First-principles data

Task: estimate the PBEsol result for MnFeNi$_2$ (space group P4/mmm, No. 123) (ε$_{biax}$ = -3% in the (001) plane).
Answer: total magnetic moment per atom 0.00 μB/atom

Q: What does PBE give for KBiSn$_2$O$_6$ (space group Amm2, No. 38) (+2% [010] uniaxial strain)?
A: The reciprocal of the direction-averaged inverse hole effective mass is 1.661 m_0, the ΔE vs. the undeformed cell is 2.867 meV/atom and the stress along the uniaxial loading direction (positive for tension) is 3.410 GPa.

Q: What does WC give for HfSi$_2$O$_6$ (space group C222, No. 21) (-2.4% biaxial strain in (100), no Poisson relaxation)?
A: The effective mass of electrons is 0.56 m_0.

Q: What does PBEsol give for Zn$_6$WTeN$_8$ (space group Pm, No. 6) (+2.4% strain along the [001] axis, no transverse cell relaxation)?
A: The ΔE vs. the undeformed cell is 5.140 meV/atom and the stress along the uniaxial loading direction (positive for tension) is 5.711 GPa.

Q: What does PBE give for Ge$_2$V$_2$Te$_5$ (space group P$\bar{3}$m1, No. 164)?
A: The near-Fermi-level density of states (DOS, window half-width ≈ 0.2 eV) is 0.842 states/eV per atom, the spin polarization around the Fermi energy is 94.65 % and the largest on-site spin moment is 2.112 μ_B.

Q: What does PBEsol give for Cr2ZrCN2 (space group I4mm)?
A: The near-Fermi-level density of states (DOS, window half-width ≈ 0.2 eV) is 0.515 states/eV per atom, the spin polarization around the Fermi energy is 22.21 % and the largest on-site spin moment is 2.055 μ_B.

Q: What does r2SCAN give for CoNiPAs (space group Pmm2, No. 25)?
A: The unit-cell edge length a is 3.475 Å, the b is 4.953 Å, the unit-cell parameter c is 5.988 Å, the density ρ is 7.203 g/cm3, the mean NN distance is 2.324 Å and the shortest Co nearest-neighbour distance is 2.287 Å.

Q: What does PBE give for monoclinic zirconium oxide?
A: The calculated direct gap E$_g$,dir is 3.629 eV.
When it is measured, the smallest direct gap is 5.3 eV (monoclinic, electron energy loss spectroscopy).